Relaxed structures from a DFT study of K on Ga's site in GaSb (F-43m)

They can include metastable forms and reference structures, such as a clean host or a free molecule. Learned potentials proposed many of the starting structures, and made any amorphous part.

A periodic cell (Ga26KSb27, charge -2), relaxed in r2SCAN+rVV10:
54
Lattice="9.157 0 -9.157 0 9.157 -9.157 9.157 9.157 0" pbc="T T T"
Ga 12.028 12.03 -18.285
Ga 15.227 15.229 -18.056
Sb 10.26 10.343 -17.217
Sb 13.613 13.601 -16.814
Sb 16.833 16.857 -16.586
Ga 12.008 9.277 -15.463
Ga 9.19 12.031 -15.446
Ga 15.231 12.199 -15.254
Ga 12.194 15.2 -15.274
Ga 9.136 6.098 -15.179
Ga 6.092 9.132 -15.156
Sb 10.654 13.603 -13.855
Sb 13.63 10.649 -13.841
Sb 10.707 7.671 -13.739
Sb 7.637 10.731 -13.712
Sb 16.782 13.706 -13.724
Sb 13.714 16.744 -13.743
Ga 9.174 3.139 -12.172
Ga 6.109 6.089 -12.2
Ga 12.265 6.21 -12.17
Ga 3.153 9.139 -12.205
Ga 9.166 9.172 -12.205
Ga 15.277 9.453 -12.199
Ga 12.217 12.2 -12.241
Ga 6.164 12.288 -12.156
Ga 9.421 15.234 -12.235
Sb 10.747 4.642 -10.67
Sb 7.636 7.638 -10.678
Sb 4.612 10.735 -10.674
Sb 10.705 10.696 -10.66
Sb 13.745 13.704 -10.684
Sb 13.8 7.699 -10.625
Sb 7.695 13.787 -10.62
Sb 10.881 16.863 -10.616
Sb 16.929 10.859 -10.539
Ga 3.139 6.098 -9.169
Ga 6.14 3.136 -9.135
Ga 9.177 6.122 -9.137
Ga 6.114 9.173 -9.143
Ga 12.257 9.204 -9.107
Ga 9.206 12.232 -9.11
Sb 7.646 4.641 -7.567
Sb 4.579 7.675 -7.6
Sb 10.708 7.662 -7.608
Sb 7.659 10.697 -7.607
Sb 13.798 10.727 -7.575
Sb 10.717 13.798 -7.594
Ga 3.087 3.098 -6.066
Ga 9.215 9.205 -6.056
Ga 6.15 6.21 -6.046
Sb 4.621 4.652 -4.537
Sb 7.696 7.7 -4.513
Sb 10.737 10.729 -4.509
K 7.91 7.863 -1.243

A periodic cell (Ga26KSb27), relaxed in r2SCAN+rVV10:
54
Lattice="9.157 0 -9.157 0 9.157 -9.157 9.157 9.157 0" pbc="T T T"
Sb 10.429 10.456 -17.072
Sb 13.684 13.662 -16.825
Sb 16.324 16.83 -16.339
Ga 12.108 9.322 -15.353
Ga 9.039 6.208 -15.167
Ga 15.238 12.226 -15.244
Sb 10.636 13.55 -13.892
Sb 10.675 7.718 -13.743
Sb 13.734 10.659 -13.746
Sb 16.808 13.674 -13.693
Sb 7.604 10.776 -13.646
Sb 13.596 16.606 -13.605
Ga 12.193 6.198 -12.197
Ga 9.142 9.184 -12.187
Ga 12.229 12.215 -12.24
Ga 9.091 3.006 -12.09
Ga 6.163 6.02 -12.147
Ga 15.336 9.316 -12.114
Sb 11.457 16.436 -11.469
Sb 10.694 4.6 -10.703
Sb 7.634 7.637 -10.675
Sb 13.737 7.713 -10.676
Sb 10.675 10.735 -10.681
Sb 4.689 10.848 -10.607
Sb 13.873 13.556 -10.646
Sb 7.704 13.938 -10.628
Sb 17.05 10.475 -10.453
K 9.295 16.823 -9.346
Ga 3.272 6.091 -9.236
Ga 9.158 6.083 -9.163
Ga 9.172 12.279 -9.162
Ga 6.252 2.894 -9.132
Ga 12.072 2.992 -9.103
Ga 15.168 6.187 -9.056
Ga 6.143 9.18 -9.15
Ga 12.182 9.184 -9.146
Sb 10.615 13.964 -7.709
Sb 7.611 4.592 -7.625
Sb 10.669 7.635 -7.641
Sb 4.578 7.72 -7.625
Sb 7.649 10.751 -7.635
Sb 13.624 10.788 -7.609
Ga 9.123 2.891 -6.277
Ga 2.986 3.284 -6.164
Ga 12.148 6.014 -6.173
Ga 6.117 6.175 -6.113
Ga 9.164 9.176 -6.127
Ga 5.82 0.249 -5.836
Sb 10.613 10.857 -4.683
Sb 4.571 4.688 -4.572
Sb 7.629 7.716 -4.57
Ga 9.234 6.073 -3.276
Ga 3.103 0.463 -3.097
Ga 6.161 3.264 -2.998

A periodic cell (Ga26KSb27, charge -1, net moment 1 μB), relaxed in r2SCAN+rVV10:
54
Lattice="9.157 0 -9.157 0 9.157 -9.157 9.157 9.157 0" pbc="T T T"
Sb 10.42 10.463 -17.042
Sb 13.614 13.666 -16.817
Sb 16.133 16.351 -16.133
Ga 12.135 9.345 -15.338
Ga 15.246 12.283 -15.244
Ga 9.157 6.103 -15.115
Sb 10.653 13.674 -13.851
Sb 10.698 7.73 -13.735
Sb 13.734 10.724 -13.737
Sb 7.671 10.804 -13.7
Sb 13.731 16.883 -13.74
Sb 16.813 13.68 -13.621
Ga 6.091 6.135 -12.221
Ga 12.196 6.18 -12.19
Ga 9.144 9.201 -12.19
Ga 12.225 12.281 -12.226
Ga 9.098 2.986 -12.065
Ga 15.337 9.348 -12.131
Sb 11.33 16.36 -11.329
Sb 10.688 4.606 -10.683
Sb 7.63 7.654 -10.683
Sb 13.741 7.728 -10.693
Sb 10.688 10.75 -10.687
Sb 13.853 13.674 -10.658
Sb 7.649 13.845 -10.664
Sb 4.614 10.802 -10.637
Sb 17.045 10.476 -10.432
Ga 6.257 2.982 -9.215
Ga 3.203 6.1 -9.157
Ga 9.162 6.124 -9.153
Ga 15.115 6.09 -9.155
Ga 6.128 9.202 -9.165
Ga 9.16 12.264 -9.152
K 9.141 16.829 -9.165
Ga 12.056 2.968 -9.098
Ga 12.197 9.205 -9.142
Sb 13.702 10.818 -7.677
Sb 10.665 13.854 -7.651
Sb 7.632 4.609 -7.625
Sb 4.581 7.729 -7.615
Sb 10.686 7.663 -7.627
Sb 7.629 10.752 -7.62
Ga 9.215 2.975 -6.25
Ga 6.07 0.271 -6.077
Ga 3.039 3.182 -6.121
Ga 12.219 6.127 -6.095
Ga 6.125 6.181 -6.116
Ga 9.175 9.206 -6.113
Sb 4.581 4.677 -4.576
Sb 7.62 7.73 -4.571
Sb 10.642 10.819 -4.612
Ga 9.159 6.097 -3.194
Ga 3.082 0.272 -3.087
Ga 6.119 3.169 -3.035

A periodic cell (Ga26KSb27, charge -1, net moment 1 μB), relaxed in r2SCAN+rVV10:
54
Lattice="9.157 0 -9.157 0 9.157 -9.157 9.157 9.157 0" pbc="T T T"
Sb 10.417 10.513 -17.018
Sb 13.582 13.592 -16.82
Sb 15.965 16.117 -15.951
Ga 12.123 9.311 -15.362
Ga 15.232 12.227 -15.24
Ga 9.143 5.996 -15.073
Sb 10.683 7.692 -13.759
Sb 10.674 13.728 -13.766
Sb 13.807 16.774 -13.794
Sb 13.721 10.668 -13.738
Sb 7.683 10.806 -13.709
Sb 16.817 13.568 -13.573
Ga 6.127 6.076 -12.182
Ga 12.206 6.173 -12.201
Ga 9.147 9.183 -12.213
Ga 12.23 12.242 -12.229
Ga 15.349 9.325 -12.127
Ga 9.158 2.904 -12.041
Sb 10.99 16.905 -10.959
Sb 10.689 4.602 -10.696
Sb 7.639 7.648 -10.684
Sb 13.757 7.699 -10.682
Sb 10.69 10.719 -10.691
Sb 4.654 10.795 -10.696
Sb 13.784 13.704 -10.667
Sb 7.705 13.887 -10.656
Sb 17.009 10.483 -10.4
Ga 3.128 6.2 -9.258
Ga 12.061 2.928 -9.164
Ga 6.223 3.027 -9.214
Ga 9.165 6.114 -9.152
Ga 6.131 9.205 -9.173
Ga 9.173 12.256 -9.161
Ga 15.093 6.026 -9.138
Ga 12.213 9.187 -9.145
K 8.89 16.909 -8.812
Sb 13.715 10.8 -7.675
Sb 10.679 13.872 -7.69
Sb 7.63 4.618 -7.617
Sb 4.58 7.72 -7.641
Sb 10.69 7.656 -7.63
Sb 7.645 10.74 -7.629
Ga 9.239 3.039 -6.203
Ga 6.129 0.235 -6.118
Ga 3.057 3.203 -6.145
Ga 12.194 6.087 -6.117
Ga 6.134 6.213 -6.115
Ga 9.188 9.206 -6.107
Sb 4.602 4.685 -4.588
Sb 7.649 7.725 -4.56
Sb 10.712 10.789 -4.626
Ga 3.252 0.196 -3.227
Ga 9.274 6.219 -3.096
Ga 6.168 3.213 -3.039

A periodic cell (Ga26KSb27, charge -2), relaxed in r2SCAN+rVV10 with forces of up to 0.13 eV/Å left:
54
Lattice="9.157 0 -9.157 0 9.157 -9.157 9.157 9.157 0" pbc="T T T"
K 17.49 17.272 -18.027
Sb 10.387 10.502 -17.025
Sb 13.562 13.563 -16.803
Sb 15.907 15.896 -15.906
Ga 12.121 9.33 -15.364
Ga 15.251 12.219 -15.225
Ga 12.22 15.261 -15.243
Sb 10.691 7.695 -13.779
Sb 7.656 10.749 -13.772
Sb 10.667 13.747 -13.764
Sb 13.724 10.672 -13.727
Sb 16.855 13.672 -13.666
Sb 13.704 16.871 -13.711
Ga 6.129 6.133 -12.25
Ga 12.236 6.2 -12.209
Ga 9.15 9.19 -12.232
Ga 12.232 12.258 -12.227
Ga 9.293 15.362 -12.19
Ga 9.187 3.041 -12.14
Ga 15.371 9.345 -12.118
Sb 10.723 4.641 -10.687
Sb 7.637 7.665 -10.689
Sb 13.803 7.697 -10.664
Sb 10.698 10.713 -10.698
Sb 4.607 10.763 -10.697
Sb 7.686 13.815 -10.694
Sb 13.784 13.782 -10.713
Sb 10.766 16.941 -10.675
Sb 16.978 10.719 -10.509
Ga 3.129 6.203 -9.258
Ga 12.044 2.91 -9.156
Ga 6.18 3.131 -9.224
Ga 9.179 6.149 -9.15
Ga 6.123 9.215 -9.166
Ga 9.184 12.251 -9.158
Ga 5.943 15.093 -9.155
Ga 12.239 9.201 -9.145
Sb 13.778 10.783 -7.678
Sb 10.752 13.827 -7.71
Sb 7.643 4.655 -7.607
Sb 4.582 7.722 -7.625
Sb 10.711 7.675 -7.614
Sb 7.657 10.731 -7.622
Ga 9.235 3.038 -6.2
Ga 6.089 0.071 -6.12
Ga 3.096 3.15 -6.136
Ga 0.05 6.061 -6.081
Ga 6.152 6.236 -6.09
Ga 9.205 9.223 -6.082
Sb 4.612 4.678 -4.587
Sb 10.74 10.777 -4.582
Sb 7.681 7.73 -4.52
Ga 3.083 0.066 -3.055
Ga 6.146 3.133 -3.072

A periodic cell (Ga26KSb27, charge -2), relaxed in r2SCAN+rVV10 with forces of up to 0.17 eV/Å left:
54
Lattice="9.157 0 -9.157 0 9.157 -9.157 9.157 9.157 0" pbc="T T T"
K 17.779 17.242 -17.748
Sb 10.455 10.592 -17.024
Sb 13.601 13.609 -16.856
Sb 15.893 15.87 -15.917
Ga 12.114 9.304 -15.387
Ga 15.22 12.205 -15.259
Sb 10.668 7.67 -13.806
Sb 7.662 10.747 -13.791
Sb 13.708 10.652 -13.751
Sb 10.675 13.75 -13.794
Sb 13.698 16.861 -13.732
Sb 16.811 13.596 -13.626
Ga 9.139 9.173 -12.251
Ga 12.214 12.238 -12.253
Ga 15.244 15.257 -12.252
Ga 12.218 6.176 -12.238
Ga 15.349 9.316 -12.147
Ga 18.306 12.105 -12.101
Sb 10.688 4.624 -10.728
Sb 7.612 7.649 -10.719
Sb 13.778 7.68 -10.697
Sb 10.681 10.701 -10.717
Sb 4.594 10.751 -10.735
Sb 13.764 13.734 -10.71
Sb 7.695 13.813 -10.737
Sb 10.739 16.92 -10.743
Sb 16.977 10.573 -10.463
Ga 12.236 15.331 -9.289
Ga 9.153 6.131 -9.182
Ga 6.091 9.193 -9.197
Ga 12.221 9.181 -9.169
Ga 9.155 12.233 -9.182
Ga 15.337 12.214 -9.247
Sb 4.545 7.694 -7.667
Sb 7.623 10.712 -7.652
Sb 13.762 10.745 -7.685
Sb 10.716 13.799 -7.713
Sb 7.62 4.626 -7.646
Sb 10.687 7.656 -7.648
Ga 3.077 3.121 -6.154
Ga 9.23 3.06 -6.208
Ga 6.104 0.055 -6.129
Ga 12.222 6.105 -6.126
Ga 6.122 6.208 -6.137
Ga 9.173 9.199 -6.12
Ga 9.17 15.128 -6.024
Sb 4.596 4.655 -4.615
Sb 7.644 7.705 -4.568
Sb 10.702 10.755 -4.612
Ga 3.065 0.06 -3.094
Ga 6.142 3.126 -3.093
Ga 9.273 6.195 -3.093
Ga 2.93 2.966 -0.039
Ga 6.007 5.992 -0.046

A periodic cell (Ga26KSb27, charge -2), relaxed in r2SCAN+rVV10 with forces of up to 0.12 eV/Å left:
54
Lattice="9.157 0 -9.157 0 9.157 -9.157 9.157 9.157 0" pbc="T T T"
Sb 10.448 10.564 -17.004
Sb 13.606 13.597 -16.832
Sb 15.911 15.875 -15.899
Ga 12.134 9.311 -15.365
Ga 12.241 15.267 -15.264
Ga 15.243 12.208 -15.24
Sb 10.688 7.676 -13.789
Sb 7.677 10.753 -13.777
Sb 10.694 13.757 -13.775
Sb 13.726 10.661 -13.73
Sb 13.722 16.866 -13.717
Sb 16.841 13.612 -13.624
Ga 6.127 6.116 -12.242
Ga 12.234 6.181 -12.221
Ga 9.161 9.185 -12.238
Ga 12.24 12.255 -12.232
Ga 9.303 15.366 -12.223
Ga 9.176 2.971 -12.092
Ga 15.366 9.324 -12.125
Sb 10.712 4.63 -10.7
Sb 7.64 7.663 -10.7
Sb 13.797 7.682 -10.675
Sb 10.708 10.708 -10.704
Sb 4.616 10.768 -10.715
Sb 7.715 13.822 -10.716
Sb 13.797 13.755 -10.699
Sb 10.78 16.937 -10.722
Sb 16.992 10.608 -10.458
Ga 3.121 6.196 -9.273
Ga 12.084 2.948 -9.17
Ga 6.199 3.081 -9.224
Ga 9.177 6.142 -9.16
Ga 6.122 9.214 -9.181
Ga 9.189 12.247 -9.168
Ga 6.01 15.135 -9.177
Ga 12.243 9.189 -9.15
K 8.581 17.229 -8.66
Sb 13.783 10.76 -7.67
Sb 10.75 13.817 -7.707
Sb 7.644 4.641 -7.622
Sb 4.581 7.714 -7.645
Sb 10.709 7.667 -7.626
Sb 7.657 10.727 -7.635
Ga 9.249 3.062 -6.193
Ga 6.12 0.062 -6.117
Ga 3.098 3.135 -6.14
Ga 6.149 6.224 -6.112
Ga 9.198 9.212 -6.095
Ga 0.038 5.99 -6.029
Sb 4.617 4.667 -4.598
Sb 10.729 10.768 -4.592
Sb 7.672 7.718 -4.541
Ga 3.098 0.073 -3.083
Ga 6.165 3.138 -3.079

A periodic cell (Ga26KSb27, charge -2), relaxed in r2SCAN+rVV10 with forces of up to 0.13 eV/Å left:
54
Lattice="9.157 0 -9.157 0 9.157 -9.157 9.157 9.157 0" pbc="T T T"
Sb 10.463 10.565 -17.032
Sb 13.684 13.754 -16.782
Sb 16.715 16.949 -16.692
Ga 12.102 9.316 -15.343
Ga 9.019 6.204 -15.206
Ga 15.229 12.256 -15.234
Sb 10.63 13.6 -13.871
Sb 13.731 16.868 -13.752
Sb 10.654 7.718 -13.747
Sb 13.734 10.663 -13.744
Sb 7.588 10.774 -13.708
Sb 16.76 13.761 -13.679
Ga 12.187 6.23 -12.175
Ga 9.12 9.216 -12.204
Ga 12.221 12.212 -12.233
Ga 15.212 15.276 -12.195
Ga 9.073 3.082 -12.117
Ga 15.335 9.325 -12.103
Sb 11.557 15.879 -11.56
Sb 10.681 4.642 -10.679
Sb 7.603 7.665 -10.684
Sb 10.659 10.734 -10.668
Sb 13.751 7.725 -10.646
Sb 4.53 10.752 -10.644
Sb 13.837 13.612 -10.632
Sb 7.582 13.828 -10.605
Sb 17.007 10.602 -10.473
K 9.627 17.211 -9.729
Ga 6.069 9.186 -9.158
Ga 6.214 2.972 -9.14
Ga 12.112 3.061 -9.077
Ga 9.14 6.144 -9.147
Ga 12.197 9.222 -9.121
Ga 9.13 12.252 -9.132
Ga 12.277 15.15 -9.12
Ga 15.228 6.212 -9.018
Sb 7.604 4.634 -7.606
Sb 4.52 7.678 -7.63
Sb 10.671 7.67 -7.612
Sb 7.6 10.71 -7.611
Sb 13.701 10.779 -7.591
Sb 10.59 13.826 -7.573
Ga 9.138 2.949 -6.239
Ga 6.046 0.086 -6.055
Ga 2.997 3.146 -6.064
Ga 12.192 6.111 -6.086
Ga 6.086 6.184 -6.081
Ga 9.151 9.194 -6.073
Sb 4.546 4.672 -4.545
Sb 7.63 7.685 -4.518
Sb 10.63 10.766 -4.532
Ga 9.129 5.978 -3.154
Ga 3.021 0.066 -3.038
Ga 6.067 3.14 -2.999

A periodic cell (Ga63KSb64), relaxed in r2SCAN+rVV10:
128
Lattice="-12.2093 0 12.2093 0 12.2093 12.2093 -12.2093 12.2093 0" pbc="T T T"
Ga -6.012 5.978 0.034
Ga -3.052 6.102 3.048
Ga -9.186 6.21 3.027
Ga -6.154 3.096 3.072
Ga -12.295 9.203 3.123
Ga -3.275 0.202 3.258
Sb -4.6 4.604 4.59
Sb -7.64 7.677 4.583
Sb -10.69 10.73 4.57
Sb -13.742 13.806 4.635
Ga -0.043 5.971 6.008
Ga -9.178 3.126 6.07
Ga -3.091 3.091 6.146
Ga -6.119 6.138 6.11
Ga -15.254 9.148 6.123
Ga -9.188 9.187 6.105
Ga -12.237 12.212 6.114
Ga -6.105 12.198 6.101
Ga -9.157 15.242 6.088
Ga -6.176 0.014 6.165
Ga -12.222 6.071 6.15
Sb -7.643 4.609 7.636
Sb -10.692 7.633 7.634
Sb -4.591 7.676 7.632
Sb -13.749 10.687 7.649
Sb -7.647 10.695 7.637
Sb -10.698 13.745 7.629
Sb -16.824 13.743 7.654
Sb -13.77 16.812 7.671
Ga -9.135 0.341 9.128
Ga -6.096 15.241 9.147
Ga -6.079 3.129 9.172
Ga -9.179 6.112 9.176
Ga -3.034 6.209 9.18
Ga -18.288 9.107 9.181
Ga -12.22 9.147 9.166
Ga -6.114 9.186 9.178
Ga -15.278 12.217 9.166
Ga -9.173 12.224 9.162
Ga -12.219 15.272 9.159
Sb -10.695 4.561 10.688
Sb -13.743 7.619 10.691
Sb -7.638 7.635 10.69
Sb -16.79 10.679 10.686
Sb -10.69 10.682 10.684
Sb -4.58 10.727 10.681
Sb -13.737 13.74 10.686
Sb -7.643 13.748 10.688
Sb -10.693 16.807 10.682
Sb -16.752 16.85 10.694
Sb -13.699 19.956 10.72
Sb -19.792 13.856 10.76
K -12.038 23.012 12.017
Ga -12.227 6.072 12.215
Ga -6.159 6.065 12.216
Ga -21.19 9.096 12.159
Ga -15.263 9.147 12.212
Ga -9.176 9.145 12.215
Ga -18.315 12.205 12.207
Ga -12.215 12.202 12.211
Ga -6.127 12.21 12.222
Ga -15.257 15.276 12.206
Ga -9.173 15.274 12.21
Ga -12.212 18.346 12.203
Ga -3.133 9.199 12.286
Ga -21.483 15.22 12.31
Sb -23.09 13.537 13.536
Sb -13.75 4.549 13.744
Sb -16.791 7.624 13.736
Sb -10.703 7.616 13.734
Sb -13.741 10.682 13.738
Sb -7.658 10.686 13.742
Sb -10.692 13.742 13.735
Sb -16.791 13.751 13.725
Sb -4.647 13.807 13.724
Sb -19.887 16.756 13.748
Sb -13.741 16.817 13.731
Sb -16.841 19.789 13.733
Sb -10.73 19.955 13.693
Sb -19.86 10.73 13.751
Sb -7.681 16.819 13.755
Sb -14.161 22.844 14.149
Ga -24.383 15.154 15.149
Ga -6.133 9.146 15.243
Ga -18.319 9.174 15.241
Ga -21.451 12.332 15.199
Ga -12.212 15.281 15.249
Ga -9.183 6.088 15.264
Ga -12.215 9.147 15.258
Ga -15.26 12.228 15.253
Ga -9.17 12.218 15.272
Ga -18.328 15.254 15.266
Ga -15.277 18.318 15.272
Sb -22.911 16.691 16.715
Sb -10.698 16.852 16.746
Sb -13.739 7.622 16.786
Sb -16.781 10.688 16.774
Sb -10.69 10.68 16.785
Sb -19.842 13.711 16.782
Sb -7.658 13.748 16.81
Sb -13.733 13.754 16.781
Sb -16.793 16.776 16.789
Sb -19.846 19.818 16.774
Sb -13.739 19.795 16.832
Sb -16.884 22.854 16.873
Ga -9.189 9.104 18.281
Ga -15.25 9.172 18.31
Ga -12.216 12.205 18.305
Ga -15.272 15.254 18.325
Ga -18.322 18.296 18.313
Sb -22.917 19.682 19.707
Sb -16.785 13.707 19.839
Sb -10.765 13.854 19.783
Sb -19.843 16.762 19.836
Sb -16.784 19.818 19.837
Sb -13.761 10.731 19.851
Sb -13.75 16.759 19.875
Sb -19.927 22.816 19.919
Ga -12.166 9.094 21.172
Ga -21.357 18.302 21.352
Ga -15.274 18.296 21.382
Ga -15.203 12.33 21.451
Ga -12.315 15.222 21.473
Sb -22.14 22.433 22.13
Sb -16.725 16.692 22.902
Sb -19.715 19.688 22.911
Sb -13.541 13.543 23.086
Ga -15.158 15.159 24.376

A periodic cell (Ga63KSb64, charge -1, net moment 1 μB), relaxed in r2SCAN+rVV10:
128
Lattice="-12.2093 0 12.2093 0 12.2093 12.2093 -12.2093 12.2093 0" pbc="T T T"
Ga -6.106 3.08 3.044
Ga -9.164 6.171 3.03
Ga -3.062 0.166 3.069
Ga -12.218 9.043 3.21
Sb -4.571 4.597 4.576
Sb -7.625 7.664 4.575
Sb -10.675 10.714 4.559
Sb -13.682 13.806 4.586
Ga -6.084 0.009 6.09
Ga -9.137 3.081 6.071
Ga -3.037 3.081 6.11
Ga -6.097 6.128 6.099
Ga -9.177 9.169 6.1
Ga -12.218 12.204 6.099
Ga -6.107 12.202 6.11
Ga -9.154 15.252 6.097
Sb -7.617 4.597 7.622
Sb -10.684 7.619 7.633
Sb -4.573 7.665 7.628
Sb -13.735 10.677 7.63
Sb -7.64 10.678 7.639
Sb -16.773 13.744 7.615
Sb -10.688 13.736 7.629
Sb -13.734 16.818 7.649
Ga -8.966 0.113 8.978
Ga -6.061 3.086 9.142
Ga -15.256 12.211 9.148
Ga -9.163 6.096 9.165
Ga -3.024 6.179 9.169
Ga -18.293 9.129 9.169
Ga -12.209 9.148 9.158
Ga -6.101 9.17 9.176
Ga -9.16 12.217 9.161
Ga -12.209 15.267 9.156
Ga -6.093 15.251 9.159
Sb -10.679 4.55 10.683
Sb -13.728 7.62 10.684
Sb -7.631 7.62 10.685
Sb -16.779 10.685 10.678
Sb -10.681 10.681 10.682
Sb -4.56 10.715 10.673
Sb -13.732 13.739 10.682
Sb -7.627 13.736 10.691
Sb -19.797 13.787 10.675
Sb -16.755 16.814 10.67
Sb -10.684 16.793 10.685
Sb -13.679 19.924 10.689
Ga -18.274 6.07 12.207
Ga -12.205 6.08 12.209
Ga -9.156 9.149 12.21
Ga -3.201 9.055 12.217
Ga -15.256 9.151 12.202
Ga -18.312 12.212 12.196
Ga -12.207 12.206 12.208
Ga -6.098 12.203 12.219
Ga -21.47 15.151 12.244
Ga -15.257 15.267 12.208
Ga -9.155 15.267 12.211
Ga -18.417 18.184 12.192
Ga -12.209 18.331 12.21
K -12.496 23.113 12.549
Sb -23.087 13.571 13.562
Sb -13.731 4.558 13.734
Sb -16.785 7.635 13.734
Sb -10.68 7.621 13.731
Sb -19.859 10.717 13.728
Sb -13.733 10.681 13.734
Sb -7.629 10.677 13.738
Sb -16.786 13.739 13.731
Sb -10.68 13.739 13.735
Sb -4.585 13.8 13.69
Sb -19.915 16.682 13.726
Sb -13.732 16.795 13.734
Sb -7.644 16.813 13.737
Sb -16.915 19.693 13.714
Sb -10.686 19.915 13.686
Sb -14.548 22.193 14.553
Ga -15.245 6.106 15.246
Ga -18.319 9.186 15.238
Ga -21.436 12.316 15.18
Ga -24.324 15.226 15.178
Ga -21.363 18.288 15.248
Ga -12.199 9.153 15.257
Ga -15.254 12.218 15.259
Ga -9.145 12.212 15.259
Ga -18.331 15.235 15.273
Ga -12.204 15.268 15.26
Ga -15.277 18.295 15.277
Ga -18.318 21.337 15.256
Sb -13.732 7.634 16.785
Sb -16.781 10.689 16.783
Sb -10.675 10.684 16.782
Sb -19.853 13.703 16.789
Sb -13.727 13.741 16.791
Sb -7.611 13.741 16.779
Sb -22.889 16.767 16.766
Sb -16.791 16.756 16.796
Sb -10.664 16.81 16.762
Sb -19.843 19.816 16.777
Sb -16.779 22.893 16.785
Sb -13.716 19.688 16.921
Ga -12.204 6.079 18.283
Ga -15.236 9.185 18.319
Ga -12.192 12.212 18.316
Ga -15.271 15.236 18.337
Ga -18.314 18.296 18.315
Ga -21.37 21.343 18.298
Ga -15.256 21.333 18.324
Ga -12.19 18.181 18.421
Sb -10.669 13.781 19.807
Sb -19.837 16.77 19.842
Sb -22.889 19.802 19.81
Sb -19.767 22.849 19.776
Sb -13.728 10.717 19.858
Sb -16.786 13.701 19.859
Sb -13.72 16.679 19.923
Sb -16.775 19.81 19.85
Ga -24.311 21.426 21.324
Ga -15.176 12.315 21.439
Ga -21.356 18.307 21.361
Ga -15.244 18.281 21.371
Ga -12.24 15.146 21.479
Sb -22.612 22.95 22.616
Sb -16.755 16.754 22.899
Sb -19.802 19.795 22.897
Sb -13.547 13.553 23.094
Ga -15.165 15.208 24.332
Ga -21.322 21.42 24.315

A periodic cell (Ga63KSb64, charge -2), relaxed in r2SCAN+rVV10:
128
Lattice="-12.2093 0 12.2093 0 12.2093 12.2093 -12.2093 12.2093 0" pbc="T T T"
Sb -10.677 10.688 4.542
Sb -13.727 13.747 4.545
Sb -4.576 4.579 4.572
Sb -7.634 7.638 4.571
Ga -6.106 6.108 6.099
Ga -9.18 9.159 6.09
Ga -12.238 12.181 6.072
Ga -6.126 12.191 6.105
Ga -15.265 15.241 6.09
Ga -9.174 15.243 6.091
Ga -12.22 18.284 6.098
Sb -7.629 4.583 7.629
Sb -10.685 7.614 7.63
Sb -4.578 7.634 7.633
Sb -13.752 10.663 7.621
Sb -7.645 10.66 7.639
Sb -16.802 13.732 7.632
Sb -10.705 13.709 7.611
Sb -13.755 16.772 7.635
Ga -12.216 9.147 9.148
Ga -15.27 12.2 9.148
Ga -12.206 15.252 9.149
Ga -9.161 6.105 9.165
Ga -6.087 9.168 9.176
Ga -9.166 12.207 9.153
Ga -18.313 15.264 9.163
Ga -6.104 15.25 9.155
Ga -15.251 18.332 9.168
Sb -10.682 4.567 10.682
Sb -13.738 7.62 10.68
Sb -7.629 7.62 10.684
Sb -16.799 10.677 10.678
Sb -10.688 10.674 10.681
Sb -4.539 10.695 10.684
Sb -19.851 13.741 10.677
Sb -13.739 13.73 10.678
Sb -7.627 13.719 10.687
Sb -16.792 16.789 10.681
Sb -10.689 16.789 10.684
Sb -13.707 19.873 10.668
Ga -12.22 6.083 12.212
Ga -9.161 9.144 12.213
Ga -15.268 9.15 12.202
Ga -18.337 12.202 12.206
Ga -12.213 12.204 12.211
Ga -6.093 12.192 12.22
Ga -21.513 15.116 12.245
Ga -15.27 15.256 12.21
Ga -9.155 15.257 12.203
Ga -18.458 18.165 12.209
Ga -12.216 18.323 12.213
Ga -6.1 18.304 12.207
Ga -15.422 21.189 12.222
K -13.019 23.439 12.49
Sb -23.101 13.522 13.588
Sb -13.742 4.559 13.743
Sb -16.794 7.631 13.739
Sb -10.689 7.616 13.737
Sb -19.87 10.684 13.73
Sb -13.741 10.674 13.738
Sb -7.632 10.666 13.743
Sb -16.8 13.729 13.734
Sb -10.681 13.732 13.737
Sb -4.553 13.765 13.689
Sb -19.961 16.656 13.729
Sb -13.739 16.78 13.737
Sb -7.631 16.782 13.738
Sb -16.952 19.659 13.736
Sb -10.647 19.869 13.681
Sb -14.627 21.998 14.617
Ga -18.324 9.177 15.248
Ga -21.433 12.286 15.185
Ga -24.346 15.196 15.182
Ga -6.09 15.249 15.247
Ga -9.164 18.332 15.241
Ga -15.25 6.109 15.258
Ga -12.208 9.15 15.269
Ga -15.266 12.211 15.265
Ga -9.152 12.203 15.268
Ga -3.108 12.233 15.284
Ga -18.352 15.231 15.27
Ga -12.21 15.26 15.268
Ga -21.388 18.272 15.263
Ga -15.279 18.284 15.288
Ga -18.321 21.34 15.284
Ga -12.188 21.283 15.302
Sb -13.742 7.636 16.805
Sb -16.784 10.676 16.795
Sb -10.684 10.679 16.796
Sb -19.868 13.697 16.787
Sb -13.737 13.73 16.796
Sb -7.627 13.739 16.789
Sb -16.81 16.747 16.791
Sb -22.926 16.754 16.777
Sb -10.677 16.793 16.783
Sb -19.86 19.805 16.784
Sb -13.694 19.728 16.867
Sb -16.866 22.928 16.85
Ga -15.241 9.185 18.349
Ga -12.207 12.209 18.337
Ga -15.288 15.232 18.329
Ga -9.154 15.268 18.3
Ga -18.325 18.288 18.318
Ga -21.382 21.33 18.312
Ga -15.272 21.344 18.281
Ga -6.16 12.207 18.361
Ga -12.21 18.224 18.39
Sb -16.808 13.699 19.846
Sb -10.667 13.749 19.837
Sb -19.854 16.756 19.836
Sb -22.911 19.804 19.831
Sb -16.784 19.825 19.824
Sb -19.845 22.855 19.828
Sb -13.716 10.696 19.893
Sb -13.753 16.732 19.87
Ga -21.313 24.407 21.312
Ga -15.196 12.313 21.418
Ga -12.227 15.246 21.382
Ga -21.361 18.302 21.356
Ga -15.269 18.304 21.359
Ga -18.309 21.342 21.355
Ga -24.291 21.423 21.392
Sb -16.801 16.795 22.886
Sb -19.818 19.808 22.883
Sb -22.807 23.004 22.868
Sb -13.624 13.741 22.955
Ga -15.223 15.274 24.327
Ga -21.343 21.401 24.307
